Computed values

## TlPb<sub>6</sub>BiNiSi<sub>6</sub>O<sub>21</sub> [P-1]
r²SCAN results
volume per atom: 14.9 A^3/atom

## Be2SiS4 [P21]
r2SCAN+rVV10 results
volume per atom: 17.1 A^3/atom

## Li5AgIn4Al2Te12 [C2]
r²SCAN results
volume per atom: 32.4 A^3/atom

## W11ReAlSi23Bi4 [I4/mmm]
r²SCAN results
volume per atom: 15.5 A^3/atom

## CuPt-ordered In<sub>2</sub>AsP [R3m]
HSE results
volume per atom: 27.1 A^3/atom

## olivine-type Mg<sub>2</sub>GeS<sub>4</sub>
r²SCAN results
volume per atom: 20.6 A^3/atom

## SnBiSb2 [R3m]
r2SCAN+rVV10 results
volume per atom: 30.9 A^3/atom

## PbSi2Se2 [P-3m1]
r2SCAN+rVV10 results
volume per atom: 25.7 A^3/atom

## TmScRh<sub>2</sub>Te<sub>2</sub> [P2<sub>1</sub>/m]
r2SCAN+rVV10 results
volume per atom: 19.9 A^3/atom

## Sr<sub>8</sub>Bi<sub>6</sub>PaSbO<sub>24</sub> [P-1]
HSE results
volume per atom: 15.4 A^3/atom

## Ti23MoN25Br12F11 [Pmm2]
r2SCAN+rVV10 results
volume per atom: 16.1 A^3/atom

## 1T-SnSe2 [P-3m1]
vdW-DF-cx results
volume per atom: 25.7 A^3/atom
observed: volume 25.73 Å³/atom (diffraction)

## cubic RbBiO<sub>3</sub>
optB88-vdW results
volume per atom: 16.0 A^3/atom

## GeTe<sub>2</sub> [Ibam]
r2SCAN+rVV10 results
volume per atom: 34.6 A^3/atom

## Cu<sub>2</sub>AuTaTe<sub>4</sub> [P-42m]
r2SCANh results
volume per atom: 27.9 A^3/atom

## Ba<sub>3</sub>HgTa<sub>2</sub>O<sub>9</sub> [P-3m1]
r²SCAN results
volume per atom: 14.9 A^3/atom

## NiCuP<sub>4</sub> [P2/m]
r²SCAN results
volume per atom: 14.5 A^3/atom

## Ba5Zr2Ti2NbN10 [P4]
r2SCAN+rVV10 results
volume per atom: 16.9 A^3/atom

## Li<sub>3</sub>Zr<sub>3</sub>Se<sub>4</sub>S<sub>2</sub> [Fddd]
r²SCAN results
volume per atom: 19.0 A^3/atom

## Cu2SiC2O2F6 [P-3]
r2SCAN+U+rVV10 results
volume per atom: 17.0 A^3/atom

## MgRu2Ir3 [P-62m]
r²SCAN results
volume per atom: 14.2 A^3/atom

## UWO<sub>6</sub> [P-1], spin-paired calculation
r2SCAN+U results
volume per atom: 15.5 A^3/atom

## α-MoSi<sub>2</sub>
r²SCAN results
volume per atom: 13.4 A^3/atom
observed: volume 13.42 Å³/atom (diffraction)

## AgHg2PO4 [Pbam]
r²SCAN results
volume per atom: 15.6 A^3/atom
observed: volume 15.33 Å³/atom (diffraction)

## Bi<sub>2</sub>CuSbSe<sub>5</sub> [Pnma]
r2SCAN+rVV10 results
volume per atom: 27.6 A^3/atom

## Cu<sub>2</sub>Ta<sub>4</sub>O<sub>11</sub> [Cc]
r2SCAN+U results
volume per atom: 12.3 A^3/atom

## Ca<sub>5</sub>(BO<sub>3</sub>)<sub>3</sub>F [Cm]
r²SCAN results
volume per atom: 12.6 A^3/atom
observed: volume 12.59 Å³/atom (diffraction)

## ZnSi<sub>22</sub>P<sub>6</sub>H<sub>6</sub> [R-3]
r²SCAN results
volume per atom: 21.0 A^3/atom

## In<sub>3</sub>S<sub>4</sub> [P-43m]
r²SCAN results
volume per atom: 27.8 A^3/atom
observed: In3S4 (Fd-3m): volume 22.02 Å³/atom (diffraction)

## RbLuF<sub>4</sub> [P2<sub>1</sub>/m]
r²SCAN results
volume per atom: 16.7 A^3/atom

## AgCu<sub>2</sub>Sc<sub>3</sub>Se<sub>6</sub> [C2/m]
r²SCAN results
volume per atom: 21.4 A^3/atom

## NaInO<sub>2</sub> [R-3m]
r2SCAN+rVV10 results
volume per atom: 12.2 A^3/atom